Task: estimate the LAK result for Cu2InGaSe4 (I-4, tetragonal) (shear strain of +4.5% between the [001] and [100] directions) (remark: doubtful: it includes the strain energy of another functional's geometry).
Answer: strain energy per atom 6.252 meV/atom

Q: What does MACE-MPA-0 (machine-learned potential) give for CaLaTi2O6 (Fm-3m, cubic)?
A: The Voigt–Reuss–Hill shear modulus is 94.18 GPa, the aggregate Young's modulus Y (VRH) is 243.9 GPa, the single-crystal elastic constant C11 is 344.9 GPa, the single-crystal elastic constant C12 is 124.4 GPa, the single-crystal elastic constant C44 is 84.78 GPa and the Poisson's ratio νH in the Hill approximation is 0.295.

Q: What does PET-OMat-S (machine-learned potential) give for LaPt2GeSi (Pmm2)?
A: The min. optical phonon freq. at Γ (imag. as negative) is 44.69 cm⁻¹.

Q: What does r²SCAN give for In6AlAs7 (Cm, monoclinic) (-0.8% strain applied along the [100] axis)?
A: The V/N is 28 Å³/atom.

Experiment gives NbN (Fm-3m) a shear modulus of 165 GPa (Voigt average of elastic constants measured by neutron scattering), a Young's modulus of 400 GPa (sound velocity), a C11 of 608 GPa (295 K, neutron scattering), a C12 of 134 GPa (295 K, neutron scattering), a C44 of 117 GPa (295 K, neutron scattering) and a Poisson's ratio of 0.26 (sound velocity).
Task: estimate the PET-MAD-S 1.6 (machine-learned potential) result for NbN (Fm-3m).
Answer: Voigt–Reuss–Hill shear modulus 74.48 GPa, aggregate Young's modulus Y (VRH) 203.3 GPa, single-crystal elastic constant C11 557.9 GPa, single-crystal elastic constant C12 96.30 GPa, single-crystal elastic constant C44 26.36 GPa and Poisson's ratio νH in the Hill approximation 0.365

Task: estimate the SevenNet-0 (machine-learned potential) result for MgZnAsI (P3m1).
Answer: single-crystal elastic constant C44 5.37 GPa, Poisson's ratio νH in the Hill approximation 0.389, speed of sound (longitudinal, polycrystalline) 3.141 km/s, polycrystalline shear wave velocity 1.338 km/s and Debye characteristic temperature from elastic data 142.7 K

Task: estimate the LDA result for B8N7As (Fmm2).
Answer: computed smallest direct gap 2.021 eV

Task: estimate the LDA result for NbSnS4 (P-6m2, hexagonal).
Answer: single-crystal elastic constant C33 66.38 GPa and single-crystal elastic constant C44 1.50 GPa

Q: What does vdW-DF-cx give for ordered Zr0.5Ti0.5Ge (P-6m2, hexagonal) (relaxed from P-6m2)?
A: The ΔHf is -0.6 eV per atom.

Task: estimate the PBE result for lithium iron nitride (Li3FeN2) (Ibam, orthorhombic) (shear strain of +5.4% between the [001] and [100] directions).
Answer: density of states N(E) averaged over approximately EF ± 0.4 eV 0.355 states/eV per atom, spin polarisation near the Fermi level -39.68 %, largest atomic spin magnetic moment 0.802 μB, strain energy per atom 4.310 meV/atom and tangential stress 2.890 GPa

Q: What does PBE+D3(BJ) give for In3B5N8 (P3m1, trigonal)?
A: The density of states N(E) averaged over approximately EF ± 0.4 eV is 0.259 states/eV per atom.

Task: estimate the r²SCAN result for Ba4PdO6 (R-3c) (+2.4% biaxial strain in the (10-10) plane).
Answer: cell parameter along the c axis 13.01 Å, crystal density 6.330 g/cm3, average nearest-neighbor distance 2.320 Å, shortest Ba–neighbor distance in the first coordination shell 2.642 Å, maximum first-shell bond length around barium 3.022 Å and lattice strain perpendicular to the (10-10) planes -1.872 %

Task: estimate the HSE06@PBE result for HfSiC2 (P6_3mc, hexagonal) (under biaxial strain of +1% in the (10-10) plane).
Answer: computed bandgap 1.7 eV

Q: What does vdW-DF2 give for a two-dimensional (2D) nanosheet of stannic oxide (SnO2) (in-plane uniaxial ε = +1%, ⊥ shortest lattice translation)?
A: The conduction band minimum below the vacuum level is 6.8 eV.

Task: estimate the PBEsol result for a sheet of GeBi2S4 (on the lattice of GeBi2Se4).
Answer: density of states N(E) averaged over approximately EF ± 0.2 eV 0.244 states/eV per atom

Q: What does PBEsol give for TaNb3 (Fm-3m) (-1% biaxial strain in the (001) plane)?
A: The V/N is 17 Å³/atom.

Q: What does r²SCAN give for a sheet of MnBr2?
A: The computed bandgap is 2.7 eV.

Q: What does PBEsol give for cubic barium titanium oxide (+3% strain applied along the [001] axis) (remark: doubtful)?
A: The orientationally averaged effective hole mass (harmonic average) is 1.140 m_0.

Q: What does vdW-DF-C09 give for HgZn2O3 (R3, rhombohedral) (under biaxial strain of +3.6% in the (0001) plane)?
A: The strain energy per atom is 13.35 meV/atom and the average in-plane stress (tensile positive) is 4.276 GPa.

As measured, BiOCl (P4/nmm) has a formation enthalpy of -366.9 kJ/mol (298.15 K).
Q: What does MACE-MPA-0+D3(BJ) (machine-learned potential) give for bismuthyl chloride (BiOCl) (Pnma, orthorhombic)?
A: The ΔHf is -1.5 eV per atom.

Task: estimate the PET-OMAD-S+D3(BJ) (machine-learned potential) result for Y2CaS4 (Fd-3m, cubic).
Answer: single-crystal elastic constant C44 30.64 GPa

Task: estimate the PBE+D3(BJ) result for ordered WSe1.25Te0.75 (Pm, monoclinic).
Answer: V/N 22 Å³/atom

Q: What does PBEsol give for LaYAl2O6 (P4/mmm, tetragonal)?
A: The computed bandgap is 3.0 eV.

Task: estimate the PBEsol result for FeNi3B2 (Fmm2) (-0.75% biaxial strain in the (100) plane).
Answer: density of states N(E) averaged over approximately EF ± 0.2 eV 0.799 states/eV per atom, spin polarisation near the Fermi level -31.23 % and largest atomic spin magnetic moment 1.924 μB